First-principles data

Mg5Y3 in I4/mmm was studied in PET-OMAD-S (machine-learned potential) (remark: without LO-TO splitting), where its highest Γ-point phonon frequency equals 231 cm⁻¹. Na2ScSbSe4 in P2/m was studied in GGA-PBEsol (remark: doubtful), where its average ε∞ equals 9.532 and its long-wavelength index of refraction (isotropic average) equals 3.087. Within WC, HfAuIn in F-43m is found to have a me* of 0.30 m₀. Within PET-OMat-S (machine-learned potential), Hf5ScRu4Ga2 in I4/mmm is found to have a formation energy of -0.6 eV per atom. MoCr7 in I4/mmm was studied in HSE, where its theoretical energy band gap equals 0.0 eV. Within SCAN, Cs3Rb5S4 in Pm is found to have a theoretical energy band gap of 2.4 eV. Sc2S3 in P-3m1 was studied in mBEEF (remark: doubtful: it includes the strain energy of another functional's geometry), where its formation energy equals -2.1 eV per atom. As measured, Sc2S3 (Fddd) has a formation enthalpy of -1171.5 kJ/mol (298 K). Within GGA-PBEsol, MgZn4SSe4 in R3m (at 1.5 GPa) is found to have an atomic volume of 22 Å³/atom. AgCd2GaSe4 in Pmn2_1 (on the lattice of AgCd2GaS4) was studied in GGA-PBEsol, where its lowest optical phonon frequency at Γ (imaginary shown as negative) equals -29.36 cm⁻¹. Within SevenNet-0 (machine-learned potential), ZrAuCu in I4mm is found to have a lowest optical phonon frequency at Γ (imaginary shown as negative) of 110.2 cm⁻¹. δ-GaSe in P6_3mc (-1% uniaxial strain along [11-20]) was studied in rVV10, where its atomic volume equals 26 Å³/atom. Experiment gives unstrained GaSe (P63mc) a volume of 24.41 Å³/atom (diffraction). Al3BN3P in P3m1 (on the lattice of Ga3BN3P) was studied in LDA, where its theoretical direct band gap equals 1.221 eV. NiCuAl2 in P3m1 was studied in r²SCAN, where its ab-plane ρ × λ equals 10.61 10⁻¹⁶ Ω m² and its out-of-plane (c-axis) ρλ product equals 9.017 10⁻¹⁶ Ω m². Within PET-OMat-S (machine-learned potential), BaCaZnAs2 in Cmc2_1 is found to have a lowest optical phonon frequency at Γ (imaginary shown as negative) of 61.89 cm⁻¹, a Tr(κL)/3 at 300 K of 1.643 W m-1 K-1 and a direction-averaged lattice contribution to the thermal conductivity at 300 K with every element isotopically pure of 1.651 W m-1 K-1. Cu2AgVTe4 in P-42m was studied in GGA-PBEsol, where its formation energy equals -0.2 eV per atom. Au3Al in R-3m was studied in mBEEF (remark: doubtful), where its Fermi-surface average of vF equals 7.233 10⁵ m/s.